Q: What does PBEsol give for Na5H4F (space group R-3m) (+1% biaxial strain in the (0001) plane)?
A: The computed energy gap is 3.5 eV.

Task: estimate the PBEsol result for CaCu4In (space group F-43m) (at 6 GPa).
Answer: computed energy gap 0.0 eV

Q: What does PBEsol give for PdCoGeSi3 (space group No. 160)?
A: The computed energy gap is 0.0 eV.

Q: What does WC give for La3NbO7 (space group Cmcm) (+0.8% uniaxial strain along [010])?
A: The computed energy gap is 3.0 eV.
Measurements on unstrained La3NbO7 (phase not stated) find a band gap of 3.9 eV (powder).

Q: What does HSE06 give for R-diniobium pentoxide (ε = +2.4% along [001], all other strain components zero)?
A: The computed energy gap is 4.0 eV.
Experiment gives unstrained Nb2O5 (phase not stated) a band gap of 3.4 eV (approximate).

Task: estimate the AM05 result for SnGeSe2 (space group No. 12) (-1% uniaxial deformation along [0001]).
Answer: computed energy gap 0.0 eV

Q: What does HSE06@PBE give for the potassium lithium tin chloride KLiSn4Cl10 (space group No. 97) (under 1.5 GPa pressure)?
A: The computed energy gap is 3.7 eV.

Task: estimate the PBEsol result for TaV3O8 (space group R-3).
Answer: computed energy gap 0.0 eV

Q: What does rev-vdW-DF2 give for the molybdenum palladium telluride MoPdTe4 (space group No. 8)?
A: The computed energy gap is 0.0 eV.

Task: estimate the LAK result for the lead calcium oxide Pb4CaO5 (space group No. 87).
Answer: computed energy gap 1.0 eV

Q: What does HSE06 give for the Hf-Ni-Au compound Hf4Ni3Au (space group No. 6)?
A: The computed energy gap is 0.0 eV.

Q: What does HSEsol give for CrHf4C2N3 (space group No. 107) (lattice fixed to that of Ti4CrC2N3)?
A: The computed energy gap is 0.0 eV.

Q: What does r2SCAN+SOC give for the Ta-Mo compound TaMo15 (space group No. 221) (+1.5% (001) biaxial strain, out-of-plane dimension fixed)?
A: The computed energy gap is 0.0 eV.

Q: What does rMS-RPBEl give for In2AuAg3MgCa (space group No. 166)?
A: The computed energy gap is 0.0 eV.

Task: estimate the PBEsol result for Mg3Zn3Se2Te4 (space group P3m1).
Answer: computed energy gap 1.4 eV

Q: What does HSE06 give for Ba2UMnS6 (space group Fm-3m)?
A: The computed energy gap is 1.3 eV.

Q: What does HSE06 give for PtSeTe (space group No. 156)?
A: The computed energy gap is 0.0 eV.

Q: What does Hartree-Fock give for the strontium zinc bismuth fluoride SrZnBiF (space group No. 129) (+1.5% (001) biaxial strain, out-of-plane dimension fixed)?
A: The computed energy gap is 5.2 eV.

Q: What does LDA give for anatase titanium(IV) oxide (biaxially strained by -2% in the (001) plane)?
A: The computed energy gap is 2.3 eV.
In the lab, unstrained TiO2 (anatase, I41/amd) shows a band gap of 3.2 eV (bulk value).

Q: What does M05-2X give for C4H5N2O3P (space group No. 14)?
A: The computed energy gap is 7.3 eV.

Q: What does PBEsol give for the cesium gallium chloride CsGaCl3 (space group No. 225)?
A: The computed energy gap is 1.2 eV.

Q: What does HSE06 give for Sr3Ge2O7 (space group I4/mmm) (+3% uniaxial strain along [110], other dimensions held)?
A: The computed energy gap is 3.0 eV.

Q: What does HSE06+D3(BJ) give for the hafnium vanadium telluride Hf2VTe6 (space group No. 12)?
A: The computed energy gap is 0.0 eV.

Q: What does HSEsol give for dicesium uranium hexachloride (Cs2UCl6) (space group No. 164) (remark: doubtful)?
A: The computed energy gap is 0.0 eV.
In the lab, it shows an optical gap of 3.17 eV (single crystal, UV absorption at 200-400 nm).